## MgAgSe2O6 (C2/m), +1.2% uniaxial strain along [100]
SevenNet-l3i5 (machine-learned potential) results
frequency of the lowest Γ-point optical mode (negative values denote imaginary frequencies): 77.34 cm⁻¹

## PbSnSeTe (R3m)
GGA-PBEsol results
elastic constant C44: 48.58 GPa
Poisson's ratio (Voigt–Reuss–Hill average): 0.250
longitudinal sound speed in the polycrystalline material: 3.470 km/s
S-wave velocity of the polycrystalline material: 2.004 km/s
elastic Debye temperature θ_D: 213.9 K
observed: PbSnSeTe (alloy, Fm-3m): Debye temperature = 180 K (from elastic constants, from measured sound speeds)

## ordered Cd₀.₂₅Zn₀.₇₅Se (R3m), +1.2% biaxial strain in the (11-20) plane
Stillinger-Weber (force field) results
energy difference ΔE with respect to the unstrained lattice: 2.416 meV per atom
mean in-plane stress σ_∥ (positive = tensile): 1.346 GPa

## YCuS₂ (P3m1)
DFT-LDA results
theoretical E_g^dir: 1.862 eV

## L12 FePt₃ (Pm-3m), +1.6% biaxial strain in the (001) plane
r²SCAN results
remark: not the ground state
density of states within about 0.2 eV of the Fermi energy: 0.712 states/eV per atom
avg. Fermi velocity v_F: 4.286 10⁵ m/s
spin polarisation of the electronic states near the Fermi level: -26.05 %
maximum atom-resolved spin moment: 3.587 μB
energy difference ΔE with respect to the unstrained lattice: 5.919 meV per atom
mean in-plane stress σ_∥ (positive = tensile): 3.997 GPa
observed: unstrained FePt3 (Cu3Au type, Pm-3m): ordered moment = 3.3 μB (for Fe, atomically ordered, neutron diffraction)

## Ba₂SrZn (P4/mmm)
GGA-PBEsol results
elastic constant C13: 8.79 GPa
elastic constant C33: 21.47 GPa
elastic constant C44: 11.03 GPa
unscreened plasma energy averaged over polarisation directions: 3.015 eV
in-plane Drude plasma frequency: 3.205 eV
c-axis Drude plasma frequency: 2.594 eV

## HfTa₃CN₃ (Pm-3m)
HSE results
theoretical VBM–CBM gap: 0.00 eV

## EuOH (R-3m), -4.5% biaxial strain in the (0001) plane
optPBE-vdW results
atomic volume: 13.1 Å3/atom

## InGa₃P₂Sb₂ (Pm)
r²SCAN results
E_f: -0.25 eV atom⁻¹

## In₃AlPNSb₂ (Pm)
HSE results
density of states within about 0.4 eV of the Fermi energy: 0.084 states/eV per atom

## Pt₂Ge (I4/mmm)
PET-MAD-S 1.6 (machine-learned potential) results
E_f: -0.45 eV atom⁻¹

## Cr₃N (P6₃22), -4.5% biaxial strain in the (0001) plane
HSE12s results
theoretical VBM–CBM gap: 0.00 eV